Simulation summary

GGA-PBE predicts that a two-dimensional crystal of Al2 Se1 Te1 (+2% equibiaxial in-plane strain) has a calculated smallest direct gap of 1.766 eV.
r²SCAN gives 8H-ZnS (P63mc) a calculated smallest direct gap of 2.737 eV. Experiment gives ZnS (P63mc) a band gap of 3.83 eV (8H).
HSE06@PBE predicts that ferroelectric LiTaO3 (R3c) (+2.4% biaxial strain in the (11-20) plane) has a calculated smallest direct gap of 5.460 eV. Experiment gives unstrained LiTaO3 (R3c) a smallest direct gap of 4.9 eV (298 K).
HSE predicts that 1T-HfSe2 (P-3m1) has a calculated smallest direct gap of 2.220 eV. In the lab, it shows a smallest direct gap of 2.02 eV (1T, reflectivity).
HSE06@PBE predicts that tetragonal Al1 In5 P6 (P-4m2) (+2.4% [001] uniaxial strain, lateral dimensions fixed) has a calculated smallest direct gap of 1.230 eV.
GW (G0W0 from PBE) predicts that orthorhombic Os1 S1 Sn1 (Pmn21) has a calculated smallest direct gap of 1.284 eV.
HSE06@PBE gives orthorhombic Al1 Ga1 In1 N3 (Cmc21) ((010)-plane biaxial strain: +1.5%) a calculated smallest direct gap of 2.498 eV.
GLLB-SC predicts that monoclinic Mg1 O4 Si1 Zn1 (C2/m) (uniaxial [010] strain of -1%) has a calculated smallest direct gap of 6.042 eV.
GGA-PBE gives monoclinic Al1 O3 Sc1 (Cm) (using the InAlO3 cell parameters) a calculated smallest direct gap of 3.049 eV.
GGA-PBE gives tetragonal Si2 Sr1 Y2 (P4mm) (+2% [001] uniaxial strain, lateral dimensions fixed) (remark: doubtful: the gap is so narrow that the bands may be crossed or inverted) a calculated smallest direct gap of 0.524 eV.
B3PW91 gives cubic Ge7 Si1 (P-43m) (-1.5% biaxial strain in (001), no Poisson relaxation) (remark: doubtful: the step to a band edge, which was taken from another method's bands, may not hold here) a calculated smallest direct gap of 1.281 eV.
GGA-PBEsol gives monoclinic O4 Ti1 Zr1 (P21/m) ((100)-plane biaxial strain: +1.5%) a calculated smallest direct gap of 2.738 eV. In the lab, unstrained O4 Ti1 Zr1 (alloy, Pbcn) shows a band gap of 3.65 eV (diffuse reflectance at room temperature).